Hf1 O8 Zr3 [Amm2], -0.5% equibiaxial strain in (010); r²SCAN; V/N: 11.1 Å³/atom
Ag1 Na1 O1 [I4/mmm]; GGA-PBEsol; conduction-band effective mass: 0.53 m₀
Ba1 Ge3 O9 Sr2 [P4/mmm]; rigid-ion Morse (force field); stiffness matrix element C44: 156.7 GPa; Poisson's ratio (Hill): 0.275; speed of sound (longitudinal, polycrystalline): 7.174 km/s; S-wave velocity of the polycrystalline material: 3.998 km/s; elastic Debye temperature θD: 587.4 K
alpha-quartz GeO2 [P3121]; GGA-PBE; V/N: 14.4 Å³/atom; vs measured: volume 13.54 Å³/atom (298 K, diffraction)
Nb1 O3 Sr1 [P4/mbm], uniaxial strain ε = -0.8% along [001]; optB88-vdW; density of states within about 0.2 eV of the Fermi energy: 0.245 states/eV per atom
rock-salt InN [Fm-3m]; LDA (VWN) (remark: doubtful: so small a gap may close between the k-points); theoretical band gap: 0.03 eV; vs measured: InN (P63mc): band gap 0.7 eV (300 K, direct)
hexagonal Na3Sb [P6_3/mmc], +1.5% biaxial strain parallel to (0001), zero out-of-plane strain; GGA-PBEsol; average nearest-neighbour interatomic distance: 3.121 Å; shortest center-to-vertex distance in the Sb coordination polyhedron: 3.108 Å; longest Sb–neighbour distance in the first coordination sphere: 3.488 Å
BaCaAl8 [Cmmm]; r²SCAN; theoretical band gap: 0.00 eV
Li6SiWS8 [P-42m]; GGA-PBE (remark: doubtful: the smearing may have much effect on the result); theoretical band gap: 0.00 eV
Al5 As3 P2 [I-4m2], uniaxial strain ε = +1% along [100]; GGA-PBEsol (remark: without LO-TO splitting); highest optical phonon frequency at Γ: 441 cm^-1
Pb2HfTiO6 [I4/m], -1.5% uniaxial strain along [100]; GGA-PBE; c: 8.194 Å; crystal density: 9.258 g/cm3; average nearest-neighbour interatomic distance: 2.127 Å; shortest center-to-vertex distance in the Pb coordination polyhedron: 2.651 Å; longest Pb–neighbour distance in the first coordination sphere: 3.102 Å; average strain perpendicular to the loading direction: 0.440 %
In2 N5 Sc3 [I4/mmm], +1% equibiaxial strain in (001); GGA-PBEsol; lattice strain Δd/d0 of the (001) planes: -0.746 %
C5 Ta2 Ti2 V1 [R-3m], +0.75% equibiaxial strain in (0001); PET-MAD-S 1.6 (machine-learned potential); V/N: 10.4 Å³/atom
TiIn3O6 [R3]; GGA-PBEsol; net spin moment: 0.04 μB/atom
Hf1 Mg4 O8 Si1 [F-43m]; GGA-PBEsol; Poisson's ratio (Hill): 0.303; speed of sound (longitudinal, polycrystalline): 7.170 km/s; S-wave velocity of the polycrystalline material: 3.813 km/s; elastic Debye temperature θD: 579.2 K
Pt1 Si1 Zr1 [Pnma], +1.5% equibiaxial strain in (001); GGA-PBEsol; lattice parameter along the a axis: 6.682 Å; cell length b: 3.945 Å; c: 7.460 Å; crystal density: 10.62 g/cm3; average nearest-neighbour interatomic distance: 2.574 Å; shortest center-to-vertex distance in the Si coordination polyhedron: 2.481 Å; vs measured: Pt1 Si1 Zr1 (Pnma): a = 6.597, b = 3.902, c = 7.539 Å (quoted from experiment, on the paper's own axes)
ZrSiO4 [P-421m]; GGA-PBEsol; formation energy: -3.00 eV atom⁻¹; vs measured: ZrSiO4 (phase not stated): formation enthalpy -2033 kJ/mol (298 K)
Ga3ScO6 [R-3]; GFN1-xTB (tight binding); bulk elastic modulus: 128 GPa
Bi1 Nb1 O6 Sr2 [P4/mmm]; DFT-LDA; density of states within about 0.2 eV of the Fermi energy: 0.126 states/eV per atom
Cd1 Hg1 S1 Te1 [P3m1], -0.5% equibiaxial strain in (0001); PBE0 (remark: doubtful: the run may have ended in a false, metastable or unconverged electronic or spin state); theoretical direct gap Eg,dir: 0.676 eV
chalcopyrite CuInSe2, uniaxial strain ε = -3% along [001]; MACE-MPA-0+D3(BJ) (machine-learned potential); lowest ω_opt(Γ) (< 0 if imaginary): 51.36 cm^-1
InB7N8 [Imm2]; SevenNet-0 (machine-learned potential) (remark: doubtful: it includes the strain energy of another functional's geometry); formation energy: -0.53 eV atom⁻¹
Ba1 Co8 P4 [I4/m]; GGA-PBE; net spin moment: 0.00 μB/atom
I1 P1 Zn2 [P3m1]; MACE-MPA-0+D3(BJ) (machine-learned potential); Hill shear modulus: 9.56 GPa; E_Hill: 26.54 GPa; stiffness matrix element C11: 85.74 GPa; stiffness matrix element C12: 47.68 GPa; stiffness matrix element C13: 13.61 GPa; stiffness matrix element C33: 55.56 GPa
Al1 Fe1 O4 V1 [Imma]; PBE+U; net spin moment: 0.29 μB/atom
pyrite-type MgTe2, -1.5% equibiaxial strain in (111); r²SCAN; conduction-band effective mass: 0.48 m₀
cubic SnTe, +1% equibiaxial strain in (110); PET-MAD-S 1.6 (machine-learned potential); ΔE vs. the undeformed cell: 1.410 meV/atom; average in-plane stress (σxx + σyy)/2 (tensile > 0): 0.681 GPa
B4 Sc1 Ta1 [Pmmm], -1.5% equibiaxial strain in (001); GGA-PBE; density of states within about 0.2 eV of the Fermi energy: 0.114 states/eV per atom; ΔE vs. the undeformed cell: 8.688 meV/atom; average in-plane stress (σxx + σyy)/2 (tensile > 0): -9.960 GPa
As3 In4 P1 [P-43m], uniaxial strain ε = +2.25% along [001]; AM05; ΔE vs. the undeformed cell: 2.131 meV/atom; uniaxial tensile stress (negative in compression): 1.194 GPa
Ge3 Ni2 Pd2 Si1 [Pm], +2.4% equibiaxial strain in (001); GGA-PBEsol; V/N: 14.6 Å³/atom
C2 Mo1 O2 W1 [Cm]; DFT-LDA (remark: doubtful: it includes the strain energy of another functional's geometry); formation energy: -0.42 eV atom⁻¹
Hf1 O8 Ti2 W1 [Cm], uniaxial strain ε = +3% along [010]; GGA-PBE; density of states within about 0.4 eV of the Fermi energy: 0.326 states/eV per atom